Calculated properties

PBE gives In3BP4 in P-43m a formation energy per atom of -0.07 eV/atom.
PBE gives B1 LaS a mean atomic volume of 25.4 Å^3/atom. When it is measured, the volume is 24.24 Å³/atom (diffraction).